Calculated properties

With r2SCAN, we obtain for TiTa3Al2C2 in P3m1 an electronic DOS in a window of about ±0.2 eV centered on the Fermi energy of 0.322 states/eV per atom, a polycrystalline shear modulus in the Voigt-Reuss-Hill approximation of 132.1 GPa, a Young's modulus (Voigt–Reuss–Hill average) of 322.9 GPa, a second-order elastic constant C11 of 360.6 GPa, a second-order elastic constant C12 of 118.5 GPa and a second-order elastic constant C13 of 112.7 GPa.

With PBE, we obtain for 1T-palladium ditelluride ((0001) biaxial strain, ε = +1.2%) an electronic DOS in a window of about ±0.2 eV centered on the Fermi energy of 0.500 states/eV per atom, a mean Fermi speed of 6.148 10⁵ m/s, an elastic strain energy of 2.513 meV/atom and an avg. in-plane stress (+ = tension) of 1.261 GPa.

With r2SCAN, we obtain for CdBa in Pm-3m an electronic DOS in a window of about ±0.2 eV centered on the Fermi energy of 0.734 states/eV per atom, a mean Fermi speed of 6.215 10⁵ m/s, a Drude ħω_p (rms average over x, y and z) of 4.570 eV and a ⟨ρλ⟩ (orientational average) of 15.98 10⁻¹⁶ Ω m².

With r2SCAN, we obtain for fcc Ir in Fm-3m (at 12 GPa) an electronic DOS in a window of about ±0.2 eV centered on the Fermi energy of 0.849 states/eV per atom and a mean Fermi speed of 8.416 10⁵ m/s.

With r2SCAN, we obtain for B2 RuZr in Pm-3m an electronic DOS in a window of about ±0.2 eV centered on the Fermi energy of 0.258 states/eV per atom, a mean Fermi speed of 7.451 10⁵ m/s, a Drude ħω_p (rms average over x, y and z) of 4.768 eV and a ⟨ρλ⟩ (orientational average) of 17.52 10⁻¹⁶ Ω m².

Calculations on NaAg2 in Fd-3m (+0.5% biaxial strain in the (001) plane) with PBE yield an electronic DOS in a window of about ±0.2 eV centered on the Fermi energy of 0.271 states/eV per atom, an elastic strain energy of 0.229 meV/atom and an avg. in-plane stress (+ = tension) of 0.332 GPa.

Experiment gives unstrained YNi2B2C (I4/mmm) a plasma energy of 4.25 eV (by reflectance and electron energy loss) and a plasma energy of 4.25 eV (reflectance and EELS). With PBEsol, we obtain for YNi2B2C in I4/mmm (-3% biaxial strain in the (001) plane) an electronic DOS in a window of about ±0.2 eV centered on the Fermi energy of 0.470 states/eV per atom, a Drude ħω_p (rms average over x, y and z) of 4.754 eV, a basal-plane Drude plasma energy ħω_p of 4.737 eV, an intraband plasma energy for polarisation parallel to the c axis of 4.787 eV, a ⟨ρλ⟩ (orientational average) of 9.589 10⁻¹⁶ Ω m² and a ρλ figure of merit for basal-plane transport of 9.787 10⁻¹⁶ Ω m².

With PBE, we obtain for Ga₃Ni₂ in P-3m1 ((0001) biaxial strain, ε = -1%) an electronic DOS in a window of about ±0.2 eV centered on the Fermi energy of 0.273 states/eV per atom.

Calculations on AuScGe in P6₃mc ((0001) biaxial strain, ε = -1%) with PBE (remark: doubtful) yield an electronic DOS in a window of about ±0.2 eV centered on the Fermi energy of 0.178 states/eV per atom.

With AM05, we obtain for hexagonal close-packed lutecium an electronic DOS in a window of about ±0.2 eV centered on the Fermi energy of 1.633 states/eV per atom and a mean Fermi speed of 3.057 10⁵ m/s.

With PBEsol, we obtain for Ti3AlB in Pm-3m an electronic DOS in a window of about ±0.2 eV centered on the Fermi energy of 0.593 states/eV per atom, a Drude ħω_p (rms average over x, y and z) of 3.310 eV and a ⟨ρλ⟩ (orientational average) of 14.66 10⁻¹⁶ Ω m².

With LAK, we obtain for perovskite AlTi₃C an electronic DOS in a window of about ±0.2 eV centered on the Fermi energy of 0.568 states/eV per atom.

With LDA, we obtain for ZrVC2 in R3m (on the lattice of ZrSiC2) an electronic DOS in a window of about ±0.2 eV centered on the Fermi energy of 0.624 states/eV per atom and a mean Fermi speed of 2.650 10⁵ m/s.

Calculations on In2NSb in P-4m2 with r2SCAN yield an electronic DOS in a window of about ±0.2 eV centered on the Fermi energy of 0.406 states/eV per atom and a mean Fermi speed of 4.703 10⁵ m/s.

Calculations on Nb₂TiC₃ in P-3m1 with PBE yield an electronic DOS in a window of about ±0.2 eV centered on the Fermi energy of 0.348 states/eV per atom.

Calculations on rock-salt ScSb in Fm-3m with PBE yield an electronic DOS in a window of about ±0.2 eV centered on the Fermi energy of 0.180 states/eV per atom and a mean Fermi speed of 6.581 10⁵ m/s.